Calculated properties

According to DFT-r2SCAN, CuIn3Sb2Te2 [#115] has an average volume per atom of 32.8 Å3/atom.
According to r²SCAN+D3(BJ), H3BOF4 [#2] (P = 1.5 GPa) has an average volume per atom of 8.2 Å3/atom. In the lab, H3BOF4 (P-1) at ambient pressure shows a volume of 9.84 Å³/atom (diffraction).
At the optB88-vdW level, SrNi3Si2 [#191] shows an average volume per atom of 15.2 Å3/atom.
At the DFT-r2SCAN level, RuRh3Al4 [P4/mmm] shows an average volume per atom of 13.2 Å3/atom.
At the PET-OMat-S (machine-learned potential) level, ScFePt2 [#12] shows an average volume per atom of 15.4 Å3/atom.
At the DFT-PBEsol level, Ag2CdI4 [#121] (+2.4% equibiaxial strain in (100)) shows an average volume per atom of 36.7 Å3/atom.
According to HSE12s, SrRh2SiAs [I4mm] has an average volume per atom of 18.0 Å3/atom.
At the DFT-PBEsol level, zinc-blende CdS [F-43m] (-1% biaxial strain in the (110) plane) shows an average volume per atom of 24.6 Å3/atom. In experiments on unstrained CdS (F-43m), the volume is 24.81 Å³/atom (diffraction).
At the N12 level, InGaAsSb [#25] shows an average volume per atom of 28.4 Å3/atom.
According to BEEF-vdW, WGe2 [I4/mmm] (+0.75% uniaxial strain along [100]) has an average volume per atom of 15.5 Å3/atom.
According to DFT-PBEsol, Ba3B2Ti3O12 [#189] has an average volume per atom of 12.6 Å3/atom. Experimentally, Ba3B2Ti3O12 (P-62m) has a volume of 13.03 Å³/atom (diffraction).
According to WC, Sr4SSe3 [#47] has an average volume per atom of 29.1 Å3/atom.
At the DFT (LDA) level, ZnMoN2 [#194] shows an average volume per atom of 9.5 Å3/atom.
At the DFT-r2SCAN level, NbCu2 [#191] (P = 12 GPa) shows an average volume per atom of 12.8 Å3/atom.
According to DFT-PBEsol, V2Mn3Al [#123] has an average volume per atom of 11.7 Å3/atom.
According to LAK, CdSe [P42/mnm] has an average volume per atom of 31.9 Å3/atom. When CdSe (P63mc) is measured, the volume is 28.05 Å³/atom (diffraction).
At the DFT (LDA) level, GeSiC2 [P-6m2] shows an average volume per atom of 14.4 Å3/atom.
According to rVV10, Zr3TiS8 [#166] (P = 8 GPa) has an average volume per atom of 19.8 Å3/atom.
At the optB88-vdW level, MgRu2Ge2 [#139] shows an average volume per atom of 17.7 Å3/atom.
At the DFT-r2SCAN level, D022 NbPd3 [#139] (-1% equibiaxial strain in (110)) shows an average volume per atom of 15.1 Å3/atom. Measurements on unstrained NbPd3 (I4/mmm) find a volume of 14.90 Å³/atom (diffraction).
At the DFT-PBEsol level, HfZrGe [#129] shows an average volume per atom of 19.4 Å3/atom.
At the PET-OMAD-S (machine-learned potential) level, MoCu3 [#25] shows an average volume per atom of 12.5 Å3/atom.
According to DFT-PBEsol, Ta2Ti2CN3 [#6] has an average volume per atom of 10.3 Å3/atom.
According to DFT-r2SCAN, Li2CdSnSe4 [#121] has an average volume per atom of 26.1 Å3/atom. Experimentally, Li2CdSnSe4 (Pna21) has a volume of 25.80 Å³/atom (293 K, diffraction).